Calculated properties

MgLa$_2$SiO$_6$ in P4/mmm
functional: PBEsol
remark: doubtful
hole eff. mass (directional harmonic avg.): 0.997 m0

ordered K$_{0.5}$Li$_{0.5}$HTe in Pm, -0.8% [001] uniaxial strain
functional: PBE
hole eff. mass (directional harmonic avg.): 0.803 m0
elastic strain energy: 0.117 meV per atom
uniaxial tensile stress (negative in compression): -0.115 GPa

Pb$_3$HfTi$_2$O$_9$ in Cm
functional: LAK
hole eff. mass (directional harmonic avg.): 0.573 m0

RbGaH$_4$ in I$\bar{4}$m2, [001]–[110] shear strain: +4.5%
functional: LDA
hole eff. mass (directional harmonic avg.): 0.868 m0
elastic strain energy: 0.175 meV per atom
shear stress τ: 0.100 GPa

Na3SbS4 in I-43m, at 0.5 GPa
functional: r2SCAN
hole eff. mass (directional harmonic avg.): 0.966 m0
melting point: 919.6 K
experimental value: Na3SbS4 (I-43m) at ambient pressure: melting point 894 K (DSC)

MoWSSe$_3$ in P3m1, uniaxially strained by +1.5% along [0001]
functional: LDA
hole eff. mass (directional harmonic avg.): 0.981 m0

ScAlP$_2$ in R3m
functional: PBEsol
hole eff. mass (directional harmonic avg.): 0.575 m0

Cd$_2$PbSe$_3$ in I$\bar{4}$m2
functional: PBEsol
remark: doubtful
hole eff. mass (directional harmonic avg.): 0.390 m0

In$_4$AlGaSe$_3$S$_3$ in Cm, under biaxial strain of +2% in the (001) plane, other dimensions fixed
functional: PBE+D3(BJ)
hole eff. mass (directional harmonic avg.): 0.427 m0
elastic strain energy: 6.902 meV per atom
mean biaxial stress (tension positive): 2.296 GPa

ordered ZnS$_{0.5}$Se$_{0.5}$ in P3m1, uniaxially strained by -0.5% along [0001]
functional: PBEsol
hole eff. mass (directional harmonic avg.): 0.341 m0
elastic strain energy: 0.201 meV per atom
uniaxial tensile stress (negative in compression): -0.536 GPa

ScCdInO4 in R3m
functional: r2SCAN
hole eff. mass (directional harmonic avg.): 2.180 m0

InAl$_2$B$_2$N$_5$ in R3m
functional: PBEsol
hole eff. mass (directional harmonic avg.): 0.667 m0

Rb$_2$MnTe$_2$ in Ibam, external pressure of 4 GPa
functional: PBEsol
hole eff. mass (directional harmonic avg.): 0.637 m0
max. atomic spin moment m$_s$: 4.002 Bohr magnetons

orthorhombic LaTaO$_4$, [100]–[010] shear strain: +1.2%
functional: PBE
remark: doubtful
hole eff. mass (directional harmonic avg.): 2.801 m0

Cd2SSe in Cm
functional: PBEsol
hole eff. mass (directional harmonic avg.): 0.266 m0

TlCl in F$\bar{4}$3m
functional: PBE
hole eff. mass (directional harmonic avg.): 1.732 m0
experimental value: TlCl (Pm-3m): hole mass 0.98 m_e (along perpendicular to [100], polaron mass, X point, perpendicular to 100, cyclotron resonance)